Formula & Space group & System & Method & Remark & Result & expt. \\
\hline
Zn5S3Se2 & Cm, No. 8 & - & r²SCAN & doubtful: it includes the strain energy of another functional's geometry & ΔHf -0.91 eV atom⁻¹ & - \\
β-silicon tetrabromide & - & +1% (100) biaxial strain & r²SCAN+D3(BJ) & - & distance from Si to its farthest first-shell neighbor 2.196 Å; strain along the (100) plane normal -0.473 % & - \\
AlB3N4 & C2/m, No. 12 & +1% (001) biaxial strain & rVV10 & - & unit cell dimension a 9.226 Å; b 5.323 Å; length of lattice vector c 6.759 Å; density ρ 2.511 g/cc; average distance from each atom to its closest neighbor 1.509 Å; minimum first-shell distance around N 1.452 Å & - \\
VTaN2 & Imm2, No. 44 & - & BLYP & - & calculated VBM–CBM gap 0.00 eV & - \\
SnGeSi4N8 & Pm & -3% uniaxial strain along [001] & PBEsol & - & average volume per atom 11.4 A^3/atom & - \\
Si2GeSn & P-4m2, No. 115 & - & PBE & - & average volume per atom 24.9 A^3/atom & - \\
CdPSe3 & R-3, No. 148 & +1% (0001) biaxial strain & r²SCAN+D3(BJ) & - & unit cell dimension a 6.583 Å; length of lattice vector c 20.00 Å; density ρ 5.048 g/cc; average distance from each atom to its closest neighbor 2.321 Å; minimum first-shell distance around Cd 2.831 Å; distance from Cd to its farthest first-shell neighbor 2.874 Å & unstrained CdPSe3 (rhombohedral, R-3): a = 6.49 Å, density = 5.2 g/cm³ (calculated from X-ray cell) \\
CsCNS & Pnma, No. 62 & under +2.4% shear between [010] and [001] & PBEsol+D3(BJ) & - & shear stress 0.055 GPa & - \\
TiAl2 & Immm, No. 71 & - & MACE-MPA-0 (machine-learned potential) & doubtful: it relaxed to a cell whose proportions differ from the given one's by over 8% & average volume per atom 16.2 A^3/atom & TiAl2 (Cmmm): volume = 16.09 Å³/atom (diffraction) \\
Zn5PbS6 & P3m1, No. 156 & in the unit cell of CdZn5S6 & PBE0 & - & calculated VBM–CBM gap 2.46 eV & - \\
In3Cu5O4 & C2 & - & vdW-DF-cx & - & calculated VBM–CBM gap 0.00 eV & - \\
Ni2PdPtGe4 & Pm, No. 6 & under +3% shear between [100] and [010] & vdW-DF-cx & - & density of states within about 0.2 eV of the Fermi energy 0.348 states/eV per atom & - \\
B2 TiCo & - & - & PBE & - & net magnetic moment μ 0.42 μB per atom & - \\
thallium manganese fluoride & Pm-3m, No. 221 & - & PBE & doubtful: it includes the strain energy of another functional's geometry & ΔHf -2.39 eV atom⁻¹ & - \\
rhombohedral AlBiO3 & - & starting from the P1 structure & MACE-MPA-0 (machine-learned potential) & - & average volume per atom 11.6 A^3/atom & - \\
GeSi2N4 & R3m, No. 160 & +3.6% (11-20) biaxial strain & GFN1-xTB (tight binding) & - & average volume per atom 10.0 A^3/atom & - \\
K6Si2O7 & P2_1/c, No. 14 & +0.8% uniaxial deformation along [010] & r²SCAN & - & electron effective mass m* 0.49 m_e & - \\
GaBPSb & Pmm2, No. 25 & - & PBEsol & - & ΔHf 0.11 eV atom⁻¹ & - \\
CoAuB2 & Amm2 & - & PBEsol & - & ΔHf 0.27 eV atom⁻¹ & - \\
La6AlPb & P4/mmm & - & PET-OMat-S (machine-learned potential) & without LO-TO splitting & top zone-centre optical mode 163 cm⁻¹ & - \\
NaRbH2O2 & Pm, No. 6 & - & PBE & doubtful & distance from Rb to its farthest first-shell neighbor 3.551 Å & - \\
Al3GaAs4 & Pmm2, No. 25 & - & PBEsol & - & unit cell dimension a 4.025 Å; b 8.050 Å; length of lattice vector c 5.675 Å; density ρ 4.067 g/cc; average distance from each atom to its closest neighbor 2.461 Å & - \\
Al2TiLaO6 & R32, No. 155 & - & PBE & - & density of states within about 0.2 eV of the Fermi energy 0.300 states/eV per atom; spin polarisation near the Fermi level 100 %; maximum site-projected spin moment 0.921 μB & - \\
In2Pt8Te & P4/mmm, No. 123 & - & MACE-MPA-0 (machine-learned potential) & without LO-TO splitting & top zone-centre optical mode 163 cm⁻¹ & - \\